First-principles data

We ran TPSS on CoB [Pnma] and found that its cell volume per atom is 8 Å3/atom. Measurements on it find a volume of 7.86 Å³/atom (diffraction).
When Li2MgZnSb2 [P-4m2] is calculated with BLYP, the cell volume per atom is 25 Å3/atom.